LiH3N3C3O3Cl (R3m) by DFT (PBEsol) (remark: doubtful) => c 9.572 angstrom; vs measured: a = 7.708, c = 9.448 Å (synchrotron powder X-ray diffraction)
NbCrN (P4/nmm), -0.8% biaxial strain in the (100) plane by r2SCAN meta-GGA => c 7.300 angstrom, ρ 8.020 g/cm³, average nearest-neighbour interatomic distance 2.071 angstrom, distance from nitrogen to the closest atom in its first coordination shell 2.034 angstrom, longest N bond length in the first coordination shell 2.301 angstrom, lattice strain Δd/d0 of the (100) planes 0.562 %; vs measured: unstrained NbCrN (Z phase, tetragonal, P4/nmm): c = 7.391 Å
AlSH (P1) by rev-vdW-DF2 (remark: doubtful) => c 10.43 angstrom
dihafnium silicide (Hf2Si) (I4/mcm), uniaxial strain ∥ [100]: +3% by r2SCAN meta-GGA => c 5.132 angstrom, ρ 11.37 g/cm³, average nearest-neighbour interatomic distance 2.720 angstrom, distance from silicon to the closest atom in its first coordination shell 2.566 angstrom, longest Si bond length in the first coordination shell 2.825 angstrom, ⟨ε⊥⟩ -0.690 %; vs measured: unstrained Hf2Si (I4/mcm): c = 5.21 Å (powder); unstrained Hf2Si (tetragonal, I4/mcm): density 11.7 g/cm³ (calculated from lattice constants)
HfMoN2 (P-6m2), -2.25% biaxial strain in the (10-10) plane by r2SCAN meta-GGA => c 9.993 angstrom, ρ 11.57 g/cm³, average nearest-neighbour interatomic distance 2.172 angstrom, distance from nitrogen to the closest atom in its first coordination shell 2.121 angstrom, longest N bond length in the first coordination shell 2.369 angstrom, lattice strain Δd/d0 of the (10-10) planes 2.880 %
carbon dioxide (CO2) (Pbcn) by HSE06+D3 => c 5.982 angstrom, ρ 1.563 g/cm³, average nearest-neighbour interatomic distance 1.162 angstrom; vs measured: CO2 (dry ice, Pa-3): density 1560 kg/m³, or 1.56 g/cm³
CrTiNbN3 (P3m1), +2.25% biaxial strain in the (10-10) plane by DFT (PBEsol) => c 7.395 angstrom, ρ 6.708 g/cm³, average nearest-neighbour interatomic distance 2.084 angstrom, distance from nitrogen to the closest atom in its first coordination shell 2.045 angstrom, longest N bond length in the first coordination shell 2.215 angstrom, lattice strain Δd/d0 of the (10-10) planes -1.630 %
niobium(II) sulfide (NbS) (P-6m2), under biaxial strain of +2% in the (10-10) plane by r2SCAN meta-GGA => c 3.379 angstrom, ρ 6.477 g/cm³, average nearest-neighbour interatomic distance 2.539 angstrom, distance from niobium to the closest atom in its first coordination shell 2.539 angstrom, longest Nb bond length in the first coordination shell 2.557 angstrom, lattice strain Δd/d0 of the (10-10) planes -1.481 %; vs measured: unstrained NbS (WC type, P-6m2): a = 3.32, c = 3.23 Å (S-poor, in equilibrium with Nb, X-ray powder diffraction)
Pb4SnSe3Te2 (R3m), under biaxial strain of -0.75% in the (11-20) plane by r2SCAN meta-GGA => c 54.06 angstrom, ρ 7.761 g/cm³, average nearest-neighbour interatomic distance 3.099 angstrom, distance from tin to the closest atom in its first coordination shell 3.014 angstrom, longest Sn bond length in the first coordination shell 3.057 angstrom, lattice strain Δd/d0 of the (11-20) planes 0.535 %
Y5LiIn4 (P4/mmm), uniaxial strain ∥ [100]: +0.8% by r2SCAN meta-GGA => c 19.58 angstrom, ρ 5.754 g/cm³, average nearest-neighbour interatomic distance 3.234 angstrom, distance from indium to the closest atom in its first coordination shell 3.205 angstrom, longest In bond length in the first coordination shell 4.015 angstrom, ⟨ε⊥⟩ -0.291 %
rutile-type tungsten(IV) oxide, under biaxial strain of -0.5% in the (100) plane by r2SCAN meta-GGA => c 2.672 angstrom, ρ 10.81 g/cm³, average nearest-neighbour interatomic distance 1.968 angstrom, distance from tungsten to the closest atom in its first coordination shell 1.968 angstrom, longest W bond length in the first coordination shell 2.049 angstrom, lattice strain Δd/d0 of the (100) planes 0.554 %; vs measured: unstrained WO2 (monoclinic, P21/c): density 10.8 g/cm³ (298 K)
InGaAs2 (R-3m), under biaxial strain of +1.5% in the (11-20) plane by r2SCAN meta-GGA => c 19.38 angstrom, ρ 6.533 g/cm³, average nearest-neighbour interatomic distance 2.707 angstrom, distance from arsenic to the closest atom in its first coordination shell 2.660 angstrom, longest As bond length in the first coordination shell 2.858 angstrom, lattice strain Δd/d0 of the (11-20) planes -1.364 %
MnPdN2 (I-42d), uniaxial strain ∥ [100]: -2.4% by r2SCAN meta-GGA => c 8.531 angstrom, ρ 7.102 g/cm³, average nearest-neighbour interatomic distance 1.851 angstrom, distance from nitrogen to the closest atom in its first coordination shell 1.764 angstrom, longest N bond length in the first coordination shell 1.781 angstrom, ⟨ε⊥⟩ 1.106 %
Tl2Se (P-3m1) by r2SCAN meta-GGA (remark: doubtful) => c 5.801 angstrom
TiAu4 (I4/m), uniaxial strain ∥ [100]: +0.5% by r2SCAN meta-GGA => c 3.958 angstrom, ρ 16.36 g/cm³, average nearest-neighbour interatomic distance 2.805 angstrom, distance from titanium to the closest atom in its first coordination shell 2.839 angstrom, longest Ti bond length in the first coordination shell 2.924 angstrom; vs measured: unstrained TiAu4 (NiMo4 type, I4/m): c = 3.976 Å
Al2PSb (I-42d), uniaxial strain ∥ [100]: -0.8% by HSE06 hybrid DFT => c 11.58 angstrom, ρ 3.519 g/cm³, average nearest-neighbour interatomic distance 2.454 angstrom, distance from phosphorus to the closest atom in its first coordination shell 2.389 angstrom, longest P bond length in the first coordination shell 2.391 angstrom, ⟨ε⊥⟩ 0.262 %
CoNi4Ag3 (P4mm), under biaxial strain of -1.5% in the (100) plane by DFT (PBEsol) => c 7.160 angstrom, ρ 10.16 g/cm³, average nearest-neighbour interatomic distance 2.465 angstrom, distance from silver to the closest atom in its first coordination shell 2.554 angstrom, longest Ag bond length in the first coordination shell 2.859 angstrom, lattice strain Δd/d0 of the (100) planes 1.857 %
CsHI2 (I4/mcm), uniaxial strain ∥ [100]: -0.5% by HSE06 hybrid DFT => c 9.949 angstrom, ρ 3.655 g/cm³, average nearest-neighbour interatomic distance 2.435 angstrom, distance from iodine to the closest atom in its first coordination shell 1.908 angstrom, longest I bond length in the first coordination shell 1.908 angstrom, ⟨ε⊥⟩ 0.179 %
Sc2AsTe (R-3m), uniaxial strain ∥ [11-20]: +1% by r2SCAN meta-GGA => c 19.99 angstrom, ρ 5.267 g/cm³, average nearest-neighbour interatomic distance 2.775 angstrom, distance from scandium to the closest atom in its first coordination shell 2.704 angstrom, longest Sc bond length in the first coordination shell 2.998 angstrom, ⟨ε⊥⟩ -0.253 %
luzonite Cu3AsS4, under biaxial strain of +1.2% in the (100) plane by r2SCAN meta-GGA => c 10.60 angstrom, ρ 4.474 g/cm³, average nearest-neighbour interatomic distance 2.272 angstrom, distance from sulfur to the closest atom in its first coordination shell 2.263 angstrom, longest S bond length in the first coordination shell 2.304 angstrom, lattice strain Δd/d0 of the (100) planes -1.439 %; vs measured: unstrained Cu3AsS4 (luzonite, I-42m): a = 5.29, c = 10.465 Å (synthetic), density 4.4 g/cm³
Al8PAs5Sb2 (R3m), under biaxial strain of +0.5% in the (11-20) plane by HSE06 hybrid DFT => c 80.55 angstrom, ρ 3.702 g/cm³, average nearest-neighbour interatomic distance 2.473 angstrom, distance from arsenic to the closest atom in its first coordination shell 2.464 angstrom, longest As bond length in the first coordination shell 2.494 angstrom, lattice strain Δd/d0 of the (11-20) planes -0.283 %
Pb3CdSe2Te2 (R-3m), under biaxial strain of +0.75% in the (11-20) plane by r2SCAN meta-GGA => c 43.52 angstrom, ρ 7.819 g/cm³, average nearest-neighbour interatomic distance 3.078 angstrom, distance from lead to the closest atom in its first coordination shell 3.097 angstrom, longest Pb bond length in the first coordination shell 3.250 angstrom, lattice strain Δd/d0 of the (11-20) planes -0.814 %
theta-Al2Cu (I4/mcm), uniaxial strain ∥ [100]: -1.5% by r2SCAN meta-GGA => c 4.832 angstrom, ρ 4.546 g/cm³, average nearest-neighbour interatomic distance 2.501 angstrom, distance from copper to the closest atom in its first coordination shell 2.416 angstrom, longest Cu bond length in the first coordination shell 2.548 angstrom, ⟨ε⊥⟩ 0.435 %; vs measured: unstrained Al2Cu (theta, tetragonal, I4/mcm): a = 6.067, c = 4.877 Å (diffraction); unstrained Al2Cu (θ, I4/mcm): density 4.27 g/cm³
ErCoC (P42/mmc), -1.6% uniaxial strain along [100] by DFT (PBEsol) => c 6.720 angstrom, ρ 9.331 g/cm³, average nearest-neighbour interatomic distance 1.997 angstrom, distance from carbon to the closest atom in its first coordination shell 1.761 angstrom, longest C bond length in the first coordination shell 1.791 angstrom, ⟨ε⊥⟩ 0.372 %